First-principles data

In2AlO4 (P2/m, monoclinic)
functional: r2SCAN
volume: 12 Å³ per atom

FeGeS2 (C222, orthorhombic)
functional: r2SCAN+rVV10
volume: 21 Å³ per atom

Rh2Al2Bi (P3m1)
functional: r2SCAN+rVV10
volume: 18 Å³ per atom

SrIr2O5 (Pbcm)
functional: r2SCAN
volume: 12 Å³ per atom

RhVS4 (P21/m, monoclinic)
functional: r2SCAN+rVV10
volume: 17 Å³ per atom

V2GaSn (Fm-3m, cubic)
functional: r2SCAN
volume: 17 Å³ per atom

cubic AlV2O4
functional: r2SCAN
volume: 10 Å³ per atom
experiment: volume = 9.82 Å³/atom (diffraction)

LuFeGe2 (Cmcm, orthorhombic)
functional: PBEsol
volume: 17 Å³ per atom

NiPd2O5 (Cc, monoclinic)
functional: r2SCAN+U
volume: 11 Å³ per atom

Li2HgTe2 (I-42d, tetragonal)
functional: r2SCAN+rVV10
volume: 27 Å³ per atom

Li6O2(O2) (P3m1, trigonal)
functional: r2SCAN
volume: 8 Å³ per atom

CaTa2S6 (P-3, trigonal), spin-paired calculation
functional: r2SCAN
volume: 23 Å³ per atom

Nd2CuTiO6 (P21/c, monoclinic)
functional: r2SCAN
volume: 12 Å³ per atom

BaZrNbSe5 (P-1, triclinic)
functional: r2SCAN
volume: 29 Å³ per atom

indium vanadate (P3121, trigonal)
functional: r2SCAN
volume: 17 Å³ per atom
experiment: InVO4 (Cmcm): volume = 13.53 Å³/atom (diffraction)

PtWSe4 (P312, trigonal)
functional: rev-vdW-DF2
volume: 22 Å³ per atom

BaInAlSi (P21/c, monoclinic)
functional: r2SCAN
volume: 27 Å³ per atom

α-aluminum arsenate
functional: r2SCAN
volume: 14 Å³ per atom
experiment: volume = 13.61 Å³/atom (173 K, diffraction)

Zr5FeAu2 (I4/mcm)
functional: r2SCAN
volume: 20 Å³ per atom

Tl2MoSe4 (I-42m)
functional: r2SCAN
volume: 34 Å³ per atom

Cr2CAs (R-3m)
functional: r2SCAN
volume: 12 Å³ per atom

Sr4Sb2O9 (P21/c, monoclinic)
functional: r2SCAN
volume: 14 Å³ per atom

Sr3SnOSe4 (Pca21, orthorhombic)
functional: r2SCAN
volume: 27 Å³ per atom

GdBiO3 (P31m)
functional: r2SCAN
volume: 15 Å³ per atom